First-principles data

r2SCAN predicts that Mo2Si3C5 (R3m) (-1.5% uniaxial strain along [0001], other dimensions held) has an electronic DOS in a window of about ±0.2 eV centered on the Fermi energy of 0.299 states/eV per atom, a ΔE vs. the undeformed cell of 3.862 meV/atom and a σ_uniaxial (tensile > 0) of -7.313 GPa. LDA predicts that Ta5V (P-3m1) (remark: doubtful) has an electronic DOS in a window of about ±0.2 eV centered on the Fermi energy of 1.398 states/eV per atom. PBEsol predicts that Mn3FeNi2 (P4/mmm) (+3% biaxial strain in the (110) plane) has an electronic DOS in a window of about ±0.2 eV centered on the Fermi energy of 0.917 states/eV per atom, an electron spin polarization in an energy window around E_F of 3.72 %, a maximum site-projected spin moment of 3.476 μB, a ΔE vs. the undeformed cell of 20.27 meV/atom and a direction-averaged in-plane stress σ_ip (positive for tension) of 9.121 GPa. OFR2 predicts that CrGeN2 (P63/mmc) has an electronic DOS in a window of about ±0.2 eV centered on the Fermi energy of 0.337 states/eV per atom. PBEsol predicts that TiRhAl6 (P4/mmm) has an electronic DOS in a window of about ±0.2 eV centered on the Fermi energy of 0.275 states/eV per atom, a Hill-averaged shear modulus G_H of 75.33 GPa, a modulus of elasticity (Hill average) of 188.7 GPa, an elastic modulus C11 of 205.8 GPa, an elastic modulus C12 of 78.35 GPa and an elastic modulus C13 of 95.06 GPa. PBEsol predicts that Ag2Au (Cmcm) (on the lattice of Ag2In) has an electronic DOS in a window of about ±0.2 eV centered on the Fermi energy of 0.299 states/eV per atom, a direction-averaged Drude plasma frequency of 7.750 eV and a direction-averaged ρλ of 9.777 10⁻¹⁶ Ω m². PBEsol predicts that Ti3NiRh2 (P4/mmm) has an electronic DOS in a window of about ±0.2 eV centered on the Fermi energy of 1.263 states/eV per atom, a Hill-averaged shear modulus G_H of 47.71 GPa, a modulus of elasticity (Hill average) of 132.5 GPa, an elastic modulus C11 of 249.1 GPa, an elastic modulus C12 of 163.0 GPa and an elastic modulus C13 of 179.7 GPa. AM05 predicts that copper (Fm-3m) has an electronic DOS in a window of about ±0.2 eV centered on the Fermi energy of 0.296 states/eV per atom, an average v_F of 10.96 10⁵ m/s, a direction-averaged Drude plasma frequency of 9.110 eV and a direction-averaged ρλ of 6.539 10⁻¹⁶ Ω m². Measurements on Cu (Fm-3m) find a plasma energy of 8.8 eV (by fitting optical data).